Simulation summary

With BLYP, we obtain for Mg3TaPd4 [P4/mmm] a calculated band gap of 0.00 eV.
Calculations on B3P2Sb [Imm2] with r²SCANh yield a calculated band gap of 1.22 eV.
Calculations on ZrWSSe3 [P3m1] with r²SCAN+rVV10 yield a calculated band gap of 0.00 eV.
With DFT-r2SCAN, we obtain for TiPtSi [F-43m] ((110) biaxial strain, ε∥ = +3%, ε⊥ = 0) a calculated band gap of 0.92 eV.
Calculations on CaBeAsH [P3m1] (on the lattice of SrBeAsH) with DFT-HSE06 yield a calculated band gap of 2.13 eV.
Calculations on Mg3VO4 [P2/c] with PBEsol+DMFT yield a calculated band gap of 3.11 eV.
Calculations on LuAu4In [Cmmm] with HSE03 yield a calculated band gap of 0.00 eV.
Calculations on CdZn2Te3 [Cc] with mBJ yield a calculated band gap of 2.13 eV.
Calculations on Nb3MoRu2 [Cmmm] with AM05 yield a calculated band gap of 0.00 eV.
With DFT-HSE06, we obtain for Ta2Co [I4/mcm] (biaxially strained by +1% in the (110) plane) a calculated band gap of 0.00 eV. As measured, unstrained Ta2Co (C16, I4/mcm) has a band gap of 0 eV (a metal, no gap).
Calculations on Au2Sn3In [P-6m2] with DFT-HSE06 (remark: doubtful: it relaxed to a cell whose proportions differ from the given one's by over 8%) yield a calculated band gap of 0.00 eV.
Calculations on CaSn2S3 [P-3m1] with DD-RSH-CAM yield a calculated band gap of 0.84 eV.
Calculations on In6NP2As3 [P3m1] with DFT-HSE06 yield a calculated band gap of 0.00 eV.
Calculations on chalcopyrite magnesium silicon arsenide with PBEsol+D3(BJ)-ATM yield a calculated band gap of 0.96 eV. Experimentally, it has a band gap of 1.83 eV.
With DFT-HSE06, we obtain for Cs3TaO2S2 [Imm2] (constrained to the Cs3VO2S2 lattice) a calculated band gap of 4.23 eV.
Calculations on Mg4La2ZnHg3 [Amm2] with optB86b-vdW yield a calculated band gap of 0.00 eV.
With optB86b-vdW, we obtain for Mg3Pb4S7 [R-3m] (remark: doubtful: the gap is so narrow that the bands may be crossed or inverted) a calculated band gap of 0.09 eV.
With HISS, we obtain for CaAl2S4 [I422] a calculated band gap of 5.21 eV. When CaAl2S4 (Fddd) is measured, the optical gap is 4.83 eV (at 13 K, by optical absorption, on a single crystal).
Calculations on CoNi5 [P-6m2] with WC yield a calculated band gap of 0.00 eV.
With MVS, we obtain for Sr3LaY3O9 [R3] a calculated band gap of 4.43 eV.
Calculations on orthorhombic perovskite YGaO3 with HISS yield a calculated band gap of 7.08 eV.
Calculations on WZrC2 [R-3m] with DFT (LDA) yield a calculated band gap of 0.00 eV.
Calculations on ScInSb2Se6 [R3m] with LAK yield a calculated band gap of 0.44 eV.
With BLYP+D3, we obtain for LiBa4CuC2O10 [I-42m] (-0.75% uniaxial deformation along [100]) a calculated band gap of 1.10 eV.